First-principles data

C15 ZrV₂ (Fd3̄m), (001) biaxial strain, ε = -1.2%
functional: PBEsol
volume: 16 Å³/atom
measured: unstrained ZrV2 (Fd-3m): volume 17.09 Å³/atom (diffraction)

vacancy-ordered double perovskite Rb2SnBr6 (Fm-3m), -1.5% biaxial strain in the (001) plane
functional: r²SCAN
volume: 34 Å³/atom

InGaSbAs (R3m)
functional: SevenNet-0 (machine-learned potential)
volume: 30 Å³/atom

Si2GeSn (P3m1)
functional: revPBE
volume: 26 Å³/atom

HfZrTiGeO8 (I-4), +1% biaxial strain in the (001) plane
functional: PET-OMAD-S (machine-learned potential)
volume: 11 Å³/atom

rock-salt NaF (Fm-3m), -1% biaxial strain in the (111) plane
functional: PBE
volume: 13 Å³/atom
measured: unstrained NaF (Fm-3m): volume 12.49 Å³/atom (341 K, diffraction)

MgAgN (Pnma), under uniaxial strain of -0.8% in the [100] direction
functional: PET-MAD-S 1.6 (machine-learned potential)
volume: 13 Å³/atom

Ga₂PSb (P4̄m2)
functional: optB88-vdW
volume: 26 Å³/atom

GeSi₅N₈ (I4̄), (001) biaxial strain, ε = +0.8%
functional: PET-OMat-S+D3(BJ) (machine-learned potential)
volume: 10 Å³/atom

InGaAs₂ (P3m1)
functional: PBEsol
volume: 25 Å³/atom

molybdenum (Im3̄m), at 2 GPa
functional: PBE
volume: 16 Å³/atom
measured: Mo (Im-3m) at ambient pressure: volume 15.59 Å³/atom (diffraction)

VSi₅C₅Sn (Cm)
functional: PET-OMat-S (machine-learned potential)
volume: 12 Å³/atom